DFT results

[r²SCAN] In3Ti2N5 in P-3 (remark: the magnetic order is undecided): magnetic moment per atom = 0.0 μ_B/atom
[r2SCAN+rVV10] Y3CuAs2O2 in R3m: formation energy per atom = -2.3 eV/atom
[r²SCAN] Na3Os5Pb2 in P-3: formation energy per atom = 0.1 eV/atom
[r2SCAN+rVV10] AlGeBi in P2/m: theoretical density = 6.53 g/cm^3, ΔE vs. competing phases = 58 meV atom⁻¹, cohesive energy Ec = 3.39 eV/atom, electronic density of states at the Fermi level N(EF) = 0.08 per eV per atom
[r²SCAN] Ti4Cr2Ge5(1 0 0) slab in Ibam: WF = 4.4 eV
[r²SCAN] Cu2SiSeS2 in Imm2: V/N = 19 Å³/atom
[r²SCAN] BaMn4F11 in P21: formation energy per atom = -3.1 eV/atom
[r²SCAN] TlCuF6(1 0 0) slab in Fm-3m: WF = 9.2 eV
[r²SCAN] Co3NiPdPtCu4 in P4/mmm: V/N = 12 Å³/atom
[r²SCAN] V2AgAl in P4/nmm: site magnetic moment (max.) = 1.92 Bohr magnetons, saturation magnetization = 0.00 T, absolute spin polarisation at the Fermi level = 0.00 %, energetic preference for ferromagnetism over the lowest-lying alternative ordering = -259 meV per magnetic atom
[DD-r2SCANH with spin-orbit coupling] Hg3AsS4Cl in P6_3mc: calculated VBM–CBM gap = 2.5 eV; vs experimental value: optical gap 2.41 eV (taken as an indirect gap, at room temperature, from a Tauc plot of absorption, on a single crystal)
[HSE06] Bi2Mo3O12 in P2_1/c: calculated smallest direct band-gap energy Eg,dir = 3.56 eV; vs experimental value: band gap 2.88 eV
[r²SCAN] δ-Ni2Al3 in P-3m1: V/N = 14 Å³/atom
[r²SCAN] Co4Ni4Pd in I4/mmm: theoretical density = 9.56 g/cm^3, ΔE vs. competing phases = 40 meV atom⁻¹, cohesive energy Ec = 4.61 eV/atom, electronic density of states at the Fermi level N(EF) = 0.79 per eV per atom
[r²SCAN] SrCO3 in C2/c: theoretical density = 3.85 g/cm^3, ΔE vs. competing phases = 309 meV atom⁻¹, cohesive energy Ec = 5.74 eV/atom; vs experimental value: SrCO3 (strontianite, Pnma): density 3.73 g/cm³
[r²SCAN] Ti3Fe2Rh3Sn3 in Imm2: compression modulus = 154 GPa
[r²SCAN] CoFe4B12N12Se3S2 in C2/m: V/N = 13 Å³/atom
[r²SCAN] TiO2 in C2: compression modulus = 61 GPa; vs experimental value: TiO2 (tetragonal): bulk modulus 210.6 GPa (single crystal, 293 K, Reuss value from single-crystal elastic constants)
[r²SCAN] KMnGa3 in Pm-3m: magnetic moment per atom = 0.2 μ_B/atom
[r²SCAN] Mg3NbFeCo in F-43m: site magnetic moment (max.) = 2.62 Bohr magnetons, saturation magnetization = 0.11 T, absolute spin polarisation at the Fermi level = 9 %, energetic preference for ferromagnetism over the lowest-lying alternative ordering = -47 meV per magnetic atom
[r²SCAN] BaNi2C2 in Cmmm: theoretical density = 5.41 g/cm^3, cohesive energy Ec = 5.33 eV/atom, electronic density of states at the Fermi level N(EF) = 0.204 per eV per atom
[r²SCAN] Mn4Ni3Cu8Au in P4/mmm: theoretical density = 9.27 g/cm^3, ΔE vs. competing phases = 76 meV atom⁻¹, cohesive energy Ec = 3.92 eV/atom, electronic density of states at the Fermi level N(EF) = 0.40 per eV per atom
[r2SCAN+rVV10] C24H20O2N8S16(0 1 0) slab in P-1: ionization energy = 4.2 eV
[r2SCAN+U] MnScTiO5 in P2_1/c: theoretical density = 3.92 g/cm^3, ΔE vs. competing phases = 22 meV atom⁻¹
[r2SCAN+U+rVV10] Sr3Co2O5Br2 in Ccce: formation energy per atom = -2.2 eV/atom
[r2SCAN+rVV10] Cu2SnO5 in P2: formation energy per atom = -1.0 eV/atom
[r²SCAN] Sr2Ge2Si in P4_2/mcm: theoretical density = 4.14 g/cm^3, ΔE vs. competing phases = 11 meV atom⁻¹, cohesive energy Ec = 3.78 eV/atom, electronic density of states at the Fermi level N(EF) = 0.29 per eV per atom
[r²SCAN] Sc6CuGaC2 in Fm-3m: formation energy per atom = -0.5 eV/atom
[PBEsol+DMFT at 600 K with a fixed double counting] TaNbC2 in R-3m: magnetic-ion character at the poorer band edge in DMFT, set to 0 if gapless or if a wide band determines the gap = 0.00 %
[r²SCAN] ThHf2Fe9 in R-3m: V/N = 15 Å³/atom
[r²SCAN] Fe3Co4Sn in P4/mmm: V/N = 12 Å³/atom
[r²SCAN] Mn2TeSe in P-6m2: formation energy per atom = -0.7 eV/atom